Computed values

Ce2TeSeF2 (space group P4mm) was studied in MS-B86bl, where its V/N equals 22 A^3/atom.
monoclinic Nb2Pt3S2Se8 (space group C2/m) was studied in r2SCAN+D3(BJ), where its V/N equals 21 A^3/atom.
Mn3CrPt12 (space group Im-3m) was studied in GGA-PBEsol, where its V/N equals 14 A^3/atom.
Within rev-vdW-DF2, orthorhombic CaPtSi (space group Pnma) is found to have a V/N of 19 A^3/atom.
Within r2SCAN+rVV10, cubic Ni2As (space group Fm-3m) is found to have a V/N of 13 A^3/atom.
Within GGA-PBEsol, orthorhombic Ca3In3Sn2 (space group Cmcm) is found to have a V/N of 28 A^3/atom.
trigonal BeZn2Se2Te (space group P3m1) was studied in r2SCAN+D3(BJ), where its V/N equals 22 A^3/atom.
Ba2CuPd5O8 (space group P-4m2) was studied in GGA-PBEsol, where its V/N equals 13 A^3/atom.
cubic potassium niobium oxide (space group Pm-3m) was studied in vdW-DF-cx, where its V/N equals 13 A^3/atom. As measured, KNbO3 (P4mm) has a volume of 12.98 Å³/atom (diffraction).
Within PET-OMAD-S (machine-learned potential), Rb2CdSnTe4 (space group I-42m) is found to have a V/N of 35 A^3/atom.
Within HSE, Pd2CoNiSb8 (space group P-1) is found to have a V/N of 21 A^3/atom.
Within GGA-PBEsol, tetragonal Pt3Cu4 (space group I4/mmm) is found to have a V/N of 13 A^3/atom.
Within GGA-PBEsol, orthorhombic RuCoNi (space group Pmm2) is found to have a V/N of 11 A^3/atom.
cubic SnF3 (space group Fm-3m) was studied in HSE, where its V/N equals 21 A^3/atom.
Within GGA-PBEsol, tetragonal Au4GeO4 (space group P42/n) is found to have a V/N of 16 A^3/atom.
Within PET-OMAD-S (machine-learned potential), monoclinic tin carbide (space group C2/m) is found to have a V/N of 17 A^3/atom.
hexagonal TiPtIn (space group P-62m) was studied in BEEF-vdW, where its V/N equals 18 A^3/atom.
Within PET-OMAD-S (machine-learned potential), cubic Na3CaYS4 (space group P-43m) is found to have a V/N of 27 A^3/atom.
monoclinic Ga2AlAsTe2S (space group Cm) was studied in MACE-MPA-0 (machine-learned potential), where its V/N equals 28 A^3/atom.
Within GGA-PBEsol, monoclinic InGa3P3As (space group Pm) is found to have a V/N of 22 A^3/atom.
tetragonal Tl2AlGaSe4 (space group I-42m) was studied in GGA-PBEsol, where its V/N equals 25 A^3/atom.
Within rev-vdW-DF2, tetragonal HfAg (space group P4/nmm) is found to have a V/N of 19 A^3/atom.
Within MACE-MPA-0 (machine-learned potential), tetragonal PtNi4 (space group I4/m) is found to have a V/N of 12 A^3/atom.
Within HSE, KIO2F2 (space group Pca21) is found to have a V/N of 18 A^3/atom. When KIO2F2 (Pca21) is measured, the volume is 17.53 Å³/atom (diffraction).
Ir8Pt (space group C2/m) was studied in HSE, where its V/N equals 14 A^3/atom.
Within r2SCAN+SOC, tetragonal Ca3Ag2Zn (space group P4/mmm) is found to have a V/N of 25 A^3/atom.
HfPd2In (space group P4/mmm) was studied in PET-MAD-S 1.6 (machine-learned potential), where its V/N equals 18 A^3/atom.
Within r²SCAN, cubic ordered In0.25Ga0.75As (space group Pm-3m) is found to have a V/N of 20 A^3/atom.
Within GGA-PBEsol, tetragonal Zr5NbAu2 (space group P-4m2) is found to have a V/N of 20 A^3/atom.
Within MACE-MPA-0 (machine-learned potential), tetragonal PtNi2CuAl4 (space group P4mm) is found to have a V/N of 13 A^3/atom.
triclinic Cd6ZnHgS6Te2 (space group P1) was studied in r²SCAN, where its V/N equals 27 A^3/atom.
Within HSE, tetragonal Cs2HfCl5I (space group I4mm) is found to have a V/N of 36 A^3/atom.